formula  symmetry  system  theory  mean atomic volume [Å3/atom]  measured
InAlSb2  P-4m2, No. 115  -  PET-MAD-S 1.6+D3(BJ) (machine-learned potential)  32  -
KRbTl2O2  Cm, No. 8  -0.8% (010) biaxial strain  DFT (PBEsol)  24  -
AuSiAs  R3m, No. 160  -  PET-OMat-S (machine-learned potential)  24  -
LaRu2SiAs  I4mm, No. 107  under 4 GPa pressure  DFT (r2SCAN)  18  -
H4NF-III  -  -  SevenNet-0 (machine-learned potential)  6  H4NF (P63mc): volume 10.17 Å³/atom (diffraction)
Y3Cd2Ag  P4/mmm  -  DFT (r2SCAN)  25  -
MgZn5O6  P-3m1, No. 164  -  MACE-MPA-0 (machine-learned potential)  10  -
Ag2CdGeTe2Se2  C2, No. 5  +1.5% (100) biaxial strain  DFT (LDA)  28  -
In2B2O4SeS  Cm, No. 8  -  DFT (PBEsol)  17  -
InN  F-43m  -0.8% biaxial strain in the (001) plane  DFT (PBEsol)  15  unstrained InN (P63mc): volume 15.39 Å³/atom (diffraction)
Mg2Si2P3As  C2, No. 5  -  DFT (r2SCAN)  21  -
CdSnO2  I-42d  -  DFT (r2SCAN)  18  -
KGeH3  P2_1/m, No. 11  -  DFT (PBEsol)  16  -
AlB3As4  R3m  at 8 GPa  MACE-MPA-0 (machine-learned potential)  15  -
CuSbTe  Pnma, No. 62  -  HISS  29  -
PtPdSe4  P-1, No. 2  -  rev-vdW-DF2  21  -